At the SevenNet-l3i5+D3(BJ) (machine-learned potential) level, AcSbOSe2 in P4/nmm, no. 129 shows a mean atomic volume of 23.4 Å^3/atom. According to HISS, A15 Nb3Al in Pm-3n has a mean atomic volume of 17.2 Å^3/atom. According to DFT (r2SCAN), Ba4Ag4ZnCoO4Se4 in Cmmm has a mean atomic volume of 20.0 Å^3/atom. At the DFT (r2SCAN) level, NbWPtAl5 intermetallic in Pmm2, no. 25 shows a mean atomic volume of 15.3 Å^3/atom. As measured, RbBS2 (R-3c) has a volume of 26.48 Å³/atom (diffraction). At the DFT (r2SCAN) level, RbBS2 in R-3c, no. 167 shows a mean atomic volume of 27.6 Å^3/atom. According to DFT (PBEsol), Au3Bi3In2 intermetallic in Pmmm, no. 47 has a mean atomic volume of 23.6 Å^3/atom. At the DFT (r2SCAN) level, Zn2LuYP2O2 in P2/m, no. 10 shows a mean atomic volume of 16.1 Å^3/atom. At the r²SCAN+rVV10+SOC level, NbPt2Al5 intermetallic in Fmmm, no. 69 shows a mean atomic volume of 15.2 Å^3/atom.